DFT results

formula  symmetry  system  method  remark  theoretical minimum direct energy gap [eV]  measured
tetragonal Mg2HgZnS4  I-42m, tetragonal  (100) face, 14.2 Å film  HSE  -  2.865  -
CdGaSbTe  R3m  (11-20) surface, 6.6 Å film  HSE12s  -  1.300  -
monoclinic GeSiO4  P2_1/c, monoclinic  (001) face, 9.4 Å film  SCAN  -  3.281  -
monoclinic CuSnBiTe3  P2_1/m, monoclinic  (010) face, 8.5 Å film  HSE  -  1.346  -
hexagonal AgAlO2  P6_3/mmc, hexagonal  (10-10) face, 12.5 Å film  HISS  -  4.146  -
CdSn3Te4  P4/mmm  (110) surface, 9.3 Å film  HSE  doubtful  0.871  CdSn3Te4 (rock salt, Fm-3m): optical gap 0.8 eV (film, direct, optical transmittance)
orthorhombic K2PdS2  Cmc2_1, orthorhombic  (010) face, 22.9 Å film  LDA  -  0.669  -
trigonal Mg2Al2S2Se3  P-3m1, trigonal  -  HSE06+D3  -  2.448  -
Zr2PtGe2  P4/mbm  (100) surface, 6.5 Å film  HISS  -  0.655  -
tetragonal Cd4SSe2Te  I-42m, tetragonal  (100) face, 6.1 Å film  HISS  -  3.369  -
LuBiO4  C2/c  (010) surface, 10.9 Å film  TM  -  1.301  -
tetragonal Lu2MoO6  I-42m, tetragonal  (101) face, 3.9 Å film  r2SCAN+rVV10  -  3.888  -
Cu2ZnI4  I-42m  (101) surface, 21.3 Å film  sX-LDA  -  3.303  Cu2ZnI4 (I-42m): band gap 3.1 eV (film, optical absorption)
monoclinic Mg3MoN4  C2/m, monoclinic  (110) face, 11.2 Å film  TASK  -  2.902  -
BaTeI  Immm  (010) surface, 13.0 Å film  HSE12  -  2.499  -
rhombohedral SrCaNI  R-3m, rhombohedral  (11-20) face, 7.7 Å film  HISS  -  2.246  -